Simulation summary

Ni6InSn (P-6m2) was studied in DFT (r2SCAN), where its basal-plane resistivity due to electron-phonon scattering at room temperature equals 23.91 uOhm cm, its ρ_c (phonon-limited, 300 K) equals 13.45 uOhm cm, its e-ph coupling constant equals 0.147 and its average distance an electron travels between collisions at room temperature equals 13.46 nm.
M'-type lutetium orthotantalate was studied in optB88-vdW, where its calculated E_g^dir equals 4.478 eV.
Within BEEF-vdW, TaNbAl6 (P4/mmm) is found to have a DOS near E_F (about ±0.2 eV) of 0.783 states/eV per atom.
Within rMS-RPBEl, AuCd (Pnma) is found to have a cell volume per atom of 18.6 A^3/atom. Measurements on AuCd (Pm-3m) find a volume of 18.30 Å³/atom (diffraction).
Within hybrid DFT (HSE06), Ra₂HgSeO₆ (Fm3̄m) (remark: doubtful) is found to have a calculated E_g^dir of 0.229 eV.
Within SevenNet-0 (machine-learned potential), Cs₃FCl₂ (P3̄m1) is found to have an E_form of -2.21 eV atom⁻¹.
Within r2SCAN+SOC, CsGeF₃ (R3c) (remark: doubtful) is found to have a CBM effective mass of 0.82 m_e.
Ga2Si2O7 (C2/m) (on the lattice of Al2Si2O7) was studied in r2SCAN+D3(BJ), where its frequency of the lowest Γ-point optical mode (negative values denote imaginary frequencies) equals -94.66 cm-1, its average ε_∞ equals 3.169 and its polarization-averaged long-wavelength refractive index equals 1.780.
Within DFT (PBEsol), SrCaRh2Ge2 (P4mm) is found to have a bulk resistivity × MFP, basal plane of 16.74 10⁻¹⁶ Ω m², a ρλ figure of merit for c-axis transport of 15.25 10⁻¹⁶ Ω m², a Poisson's ratio (Hill) of 0.224, a polycrystalline longitudinal sound velocity of 3.985 km/s, a transverse wave speed c_T in a polycrystalline solid of 2.376 km/s and a Debye characteristic temperature from elastic data of 283.0 K.
PbBi2S4 (R-3m) was studied in r2SCAN+rVV10, where its CBM effective mass equals 0.24 m_e.
AuCl (gold monochloride) (I4₁/amd) was studied in DFT (PBEsol), where its Debye characteristic temperature from elastic data equals 73.46 K.
MgZr₆Sn (P6̄m2) was studied in DFT (PBEsol) (remark: doubtful), where its basal-plane resistivity due to electron-phonon scattering at room temperature equals 71.29 uOhm cm, its ρ_c (phonon-limited, 300 K) equals 51.71 uOhm cm, its e-ph coupling constant equals 0.128 and its average distance an electron travels between collisions at room temperature equals 8.959 nm.
TiV₃Rh₂Pt₂ (Fmmm) was studied in hybrid DFT (HSE06), where its E_form equals -0.66 eV atom⁻¹.
Within evGW0@r2SCAN, AlSbO₄ (aluminium antimonate) (Cmcm) (on the lattice of AlAsO4) is found to have a calculated band gap of 4.15 eV.
Within DFT (r2SCAN), Fr₂CsI₃Cl₆ (C2/m) is found to have a cell volume per atom of 37.1 A^3/atom.
Cu₃SbTe₃S (R3m) was studied in hybrid DFT (HSE06), where its cell volume per atom equals 25.8 A^3/atom.